La3In2Ga (P-3m1) was studied in DFT (r2SCAN), where its wavelength of the reflectance dip equals 650 nm and its reflectance at the dip equals 58 %.
Within DFT (r2SCAN), Ca2Ag7In12 (P-6) is found to have a DOS(E_F) of 0.36 per eV per atom.
Tl2CeS2Br2 (I4/mmm) was studied in r2SCAN+rVV10, where its calculated minimum direct band gap with spin-orbit coupling equals 0.82 eV.
Mg4Au2In (R-3m) was studied in DFT (r2SCAN), where its 450 nm reflectance equals 79 %, its 550 nm reflectance equals 78 %, its 633 nm reflectance equals 74 % and its 650 nm reflectance equals 72 %.
YRuPdGe2 (I-4m2) was studied in DFT (r2SCAN), where its wavelength of the reflectance dip equals 430 nm and its reflectance at the dip equals 38 %.
Within DFT (r2SCAN), Rb2CaV2O7 (P21/c) is found to have a m_e* of 23.00 m_0.
Mg4TiN4 (P-1) was studied in DFT (r2SCAN), where its bulk-to-shear modulus ratio equals 1.75, its longitudinal speed of sound equals 8.63 km s⁻¹, its speed of sound (transverse waves) equals 4.91 km s⁻¹, its mean acoustic wave velocity equals 5.46 km s⁻¹, its Debye temp. equals 713 K and its minimum lattice thermal conductivity κ_min equals 2.0 W/mK.
Within r2SCAN+rVV10, CsTbS2 (R-3m) (remark: 4f levels left out) is found to have a dE_g/dP of -42.3 meV/GPa, a calculated band gap volume deformation potential of 2.02 eV, a calculated volume deformation potential of the minimum direct band gap of 1.66 eV and a hydrostatic bulk modulus of 47.6 GPa.
BaMg4Ag2Au (R-3m) was studied in DFT (r2SCAN), where its real part of the dielectric function at 633 nm equals -15 and its ε″(633 nm) equals 18.
Within r2SCAN+rVV10, RbAm2SbS8 (Cm) is found to have a mean net atomic charge of Rb from Bader analysis of 0.82 e, a mean net atomic charge of Am from Bader analysis of 1.80 e, a mean net atomic charge of Sb from Bader analysis of 1.28 e and a mean net atomic charge of S from Bader analysis of -0.71 e.
Y4BiTe3 (I4/mmm) was studied in r2SCAN+rVV10, where its heat of formation equals -1.46 eV per atom.
When CrSi2 (P6222) is measured, the bulk modulus is 172 GPa (single crystal). Within DFT (r2SCAN), CrSi2 (I4/mmm) is found to have a K_0 of 215 GPa.
Within r2SCAN+rVV10 shifted to the HSE06 gap, C11H12O3 (P21) is found to have a direct absorption edge (α = 1 μm⁻¹) of 5.28 eV, a calculated E_onset − E_g of 0.04 eV, a direct absorption edge (α = 10 μm⁻¹) of 6.24 eV, a direct contribution to the absorption coefficient at 589 nm of 0.00 per μm and a theoretical maximum power conversion efficiency of a 0.5 μm thick solar cell from direct absorption of 0.0 %.
Within DFT (r2SCAN), Mg4Ag2Ga (R-3m) is found to have a modulus of rigidity (G) of 19.0 GPa, an elastic modulus of 51.0 GPa, a Poisson's ratio of 0.34, a D_calc of 4.53 g/cm³, a hydrostatic bulk modulus of 53.0 GPa and an A^U of 2.5.
Within DFT (r2SCAN), Sc6Ru5Cu (Immm) is found to have a scandium 3d occupation number per atom of 1.8, a centre of gravity of the occupied Sc 3d states with respect to the Fermi energy of -1.87 eV, a ruthenium 4d occupation number per atom of 7.6, a centre of gravity of the occupied Ru 4d states with respect to the Fermi energy of -1.74 eV, a copper 3d occupation number per atom of 9.7 and a centre of gravity of the occupied Cu 3d states with respect to the Fermi energy of -3.25 eV.
YBiS3 (P21/m) was studied in r2SCAN+rVV10, where its elastic stiffness C44 equals 13.6 GPa, its elastic stiffness C55 equals 16.1 GPa, its elastic stiffness C66 equals 30.9 GPa, its elastic stiffness C15 equals 1.1 GPa, its elastic stiffness C25 equals -0.3 GPa and its elastic stiffness C35 equals -1.5 GPa.
Tl3Ce3SnS8 (R-3m) was studied in r2SCAN+rVV10, where its J_s equals 0.024 T and its spin polarization at the Fermi level equals 26 %.
Zr4SiN2 (Cmcm) was studied in DFT (r2SCAN), where its bare Drude plasma energy equals 2.88 eV, its lowest of the three principal unscreened plasma energies equals 2.11 eV, its position of the lowest plasmon resonance equals 16.56 eV, its plasmonic quality factor −ε_1/ε_2 at 633 nm equals 0.01, its total solar absorptance of an opaque surface equals 45 % and its luminous transmittance T_lum for a 10 nm thin film equals 28 %.
Within DFT (r2SCAN), CaYbGe2N4 (I-4) is found to have a mean Ca Bader volume of 12.2 Å^3, a mean Yb Bader volume of 15.2 Å^3, a mean Ge Bader volume of 9.0 Å^3 and a mean N Bader volume of 14.9 Å^3.
Within r2SCAN+rVV10, GaTeBr (Cmc21) is found to have a mean energy of the filled tellurium 5p states measured from the valence band edge of -2.09 eV, a bromine 4p occupation number per atom of 5.3 and a mean energy of the filled bromine 4p states measured from the valence band edge of -1.90 eV.
Ca3Au4In2Ga2 (P-3m1) was studied in DFT (r2SCAN), where its gold 5d occupation number per atom equals 9.7, its centre of gravity of the occupied Au 5d states with respect to the Fermi energy equals -4.84 eV, its indium 5s occupation number per atom equals 1.4, its centre of gravity of the occupied In 5s states with respect to the Fermi energy equals -5.27 eV, its indium 5p occupation number per atom equals 2.2 and its centre of gravity of the occupied In 5p states with respect to the Fermi energy equals -2.98 eV.
C13H13N3O2 (P21) was studied in r2SCAN+rVV10, where its m_e* equals 3.00 m_0.
Within DFT (r2SCAN), Ni5IrZn6 (Cmmm) is found to have a bare Drude plasma energy of 4.98 eV, a lowest of the three principal unscreened plasma energies of 4.79 eV, a position of the lowest plasmon resonance of 14.22 eV, a plasmonic quality factor −ε_1/ε_2 at 633 nm of 0.35, a total solar absorptance of an opaque surface of 38 % and a luminous transmittance T_lum for a 10 nm thin film of 29 %.
Within DFT (r2SCAN), Sr2Zn2Al (Immm) is found to have an Im ε_inter at ħω = 0.5 eV of 19, an Im ε_inter at ħω = 0.75 eV of 28, an Im ε_inter at ħω = 1 eV of 38, an Im ε_inter at ħω = 1.25 eV of 25, an Im ε_inter at ħω = 1.5 eV of 24 and an Im ε_inter at ħω = 2 eV of 15.